Computed values

Li<sub>2</sub>Zn<sub>2</sub>AlSb (#160), uniaxial [0001] strain of +1%; rev-vdW-DF2; density of states within about 0.2 eV of the Fermi level 0.270 states/eV per atom
Pt<sub>3</sub>S<sub>2</sub>Se<sub>4</sub> (#12), C2/m site ordering, fraction of unlike pairs = 50%; r2SCAN+rVV10 (remark: doubtful: it includes the strain energy of another functional's geometry); energy of formation -0.45 eV per atom
TaW3Mo2N6 (P3m1), -0.8% biaxial strain in the (0001) plane; PET-OMat-S (machine-learned potential); volume 10.3 Å³ per atom
Hf<sub>5</sub>Zr<sub>2</sub>C<sub>7</sub> (#12), (100) biaxial strain, ε = -3%; DFT (PBEsol); density of states within about 0.4 eV of the Fermi level 0.146 states/eV per atom; energy relative to the unstrained cell 40.08 meV/atom; mean in-plane stress, positive in tension -18.04 GPa
Ni3TeP3Cl3 (R3), +1.6% uniaxial strain along [0001], other dimensions held; DFT-LDA; density of states within about 0.2 eV of the Fermi level 0.609 states/eV per atom; energy relative to the unstrained cell 0.566 meV/atom; uniaxial stress, positive in tension 0.581 GPa
Hf<sub>2</sub>CN (#166), (0001) biaxial strain, ε = -2%; PET-MAD-S 1.6 (machine-learned potential); energy relative to the unstrained cell 14.34 meV/atom; mean in-plane stress, positive in tension -9.827 GPa
Pb<sub>2</sub>GaSbO<sub>6</sub> (#123), uniaxial [110] strain of +2.25%; HSE06@PBE; calculated smallest direct gap 1.724 eV
InGa4P5 (R3m), at 1.5 GPa; GFN1-xTB (tight binding); volume 22.5 Å³ per atom
CaMg<sub>2</sub>Bi<sub>2</sub> (#164), uniaxial [0001] strain of -1.5%; HSE06@PBE; calculated band gap 1.08 eV
Cu<sub>6</sub>SnSi (#25), uniaxial [010] strain of -1.2%; DFT (PBEsol); volume 12.7 Å³ per atom
AgCu<sub>2</sub>In (#216); PET-MAD-S 1.6 (machine-learned potential) (remark: without LO-TO splitting); top optical phonon 173 cm⁻¹
HgZn<sub>4</sub>S<sub>5</sub> (#160); DFT (PBE); mean electron mass 0.14 electron masses
CuInI<sub>4</sub> (#166), (0001) biaxial strain, ε = -3%; PBE+D3(BJ); lattice constant a 3.964 Å; lattice constant c 80.59 Å; density 6.233 g/cm³; mean distance to the nearest neighbour 2.905 Å; shortest distance from In to its first shell of neighbours 3.037 Å; longest distance from In to its first shell of neighbours 3.042 Å
LiMn<sub>2</sub>F<sub>5</sub> (#63); r2SCAN meta-GGA; largest spin moment on one atom 4.620 μB
In<sub>2</sub>GaAlS<sub>5</sub>O (#8); SevenNet-l3i5 (machine-learned potential); shear modulus (Hill average) 21.03 GPa; Young's modulus (Hill average) 56.81 GPa; Poisson's ratio (Hill average) 0.351; longitudinal speed of sound in a polycrystal 4.679 km/s; transverse speed of sound in a polycrystal 2.244 km/s; elastic Debye temperature 276.8 K
SiO2 (I41/amd); MACE-MPA-0 (machine-learned potential); volume 8.9 Å³ per atom [experimental value: SiO2 (P3221): volume 12.56 Å³/atom (diffraction)]
GaVCSn (#156); revPBE (remark: doubtful: it includes the strain energy of another functional's geometry); energy of formation 0.47 eV per atom
TaNbMo<sub>2</sub>Al<sub>12</sub> (#47); DFT (PBEsol); volume 15.2 Å³ per atom
Na4SeSO8 (F222), -2.4% uniaxial strain along [100]; r2SCAN+D3(BJ); volume 12.7 Å³ per atom
anti-PbCl2-type Cs<sub>2</sub>Se, initialized in the P21/c phase; HSE06@PBE; calculated band gap 2.77 eV
CaZn<sub>2</sub>P<sub>2</sub> (#164), (0001) biaxial strain, ε = -2%; DFT-LDA; calculated smallest direct gap 1.295 eV
Pt<sub>2</sub>GeSi (#123), keeping the Ru<sub>2</sub>GeSi lattice; DFT (PBE) (remark: without LO-TO splitting); top optical phonon 272 cm⁻¹
Pb<sub>4</sub>SSe<sub>2</sub>Te (#8); DFT (PBEsol); lattice constant a 14.39 Å; lattice constant b 4.339 Å; lattice constant c 7.503 Å; density 8.248 g/cm³; mean distance to the nearest neighbour 3.020 Å; β of the conventional cell 99.92 °
Hg2SeTe (P3m1), on the lattice of Cd2SeTe; DFT (PBEsol); lowest optical phonon at the zone centre (negative if imaginary) 28.39 cm⁻¹